monoclinic Na6Si3OS8 [P21/c, #14] was studied in r2SCAN, where its volume equals 21.9 Å³ per atom.
A15 Nb3Ge [Pm-3n] was studied in rev-vdW-DF2, where its lattice constant a equals 5.134 Å. As measured, Nb3Ge (Pm-3n) has a = 5.168 Å (cubic, X-ray diffraction).
L21 Ni2MnGa was studied in BEEF-vdW, where its energy of formation equals -0.31 eV per atom. Measurements on it find a formation enthalpy of -0.3089 eV/atom (298 K, direct reaction calorimetry).
Within r²SCAN+D4, tetragonal LiBa4Ga5Se12 [P-421c, #114] is found to have a volume of 27.6 Å³ per atom. When it is measured, the volume is 27.35 Å³/atom (93 K, diffraction).
tetragonal Pb2MnO4 [P-421c, #114] was studied in r²SCANh, where its lattice constant a equals 12.867 Å and its lattice constant c equals 5.107 Å. As measured, Pb2MnO4 (P-421c) has a = 12.773, c = 5.142 Å (diffraction).
monoclinic Rb4Ge(P2S6)2 [C2/c, #15] (on the r2SCAN+rVV10 structure) was studied in G0W0@HSE06, where its calculated band gap equals 4.21 eV. In the lab, Rb4Ge(P2S6)2 (monoclinic) shows a band gap of 3.0 eV.
Within MS2, rhombohedral Sb2Te3 [R-3m] is found to have an elastic constant C33 of 1.8 GPa, an elastic constant C44 of 12.3 GPa and an elastic constant C66 of 24.5 GPa.
Within rVV10, D8m Mo5Si3 is found to have a net moment of 0.00 μB per atom.
Within B3LYP, CaPtO3 [Cmcm] is found to have a calculated least direct gap of 3.44 eV.
monoclinic Pb2Nb2O3(SeO3)4 [C2/c, #15] (on the r2SCAN structure) was studied in DD-RSH-CAM with spin-orbit coupling, where its calculated least direct gap equals 4.94 eV.
δ-AuSn [P63/mmc, #194] was studied in SCAN, where its energy of formation equals -0.21 eV per atom. Experiment gives it a formation enthalpy of -30.5 kJ/mol (hexagonal, 298 K).
tetragonal EuSe2 [I4/mcm, #140] was studied in PBEsol, where its energy of formation equals -1.41 eV per atom.
LuNiC2 [Amm2] was studied in optB86b-vdW, where its longitudinal speed of sound equals 5.79 km/s, its transverse speed of sound equals 3.35 km/s and its Debye temperature equals 487 K. When LuNiC2 (monoclinic CDW superstructure, Cm) is measured, the Debye temperature is 500 K (single crystal, calorimetric, low temperature specific heat).
Within r²SCAN+D3, fluorite-type CoSi2 [Fm-3m] is found to have a lattice constant a of 5.290 Å. Measurements on it find a = 5.364 Å (cubic).
antifluorite Li2Se was studied in r2SCAN, where its cohesive energy equals 3.32 eV per atom. Measurements on Li2Se (Fm-3m) find a cohesive energy of 224 kcal/mol (298 K).
rock-salt CrN [Fm-3m] was studied in LDA, where its lattice constant a equals 4.020 Å. When CrN (Fm-3m) is measured, a = 4.14 Å (cubic B1 rocksalt, paramagnetic, 300 K).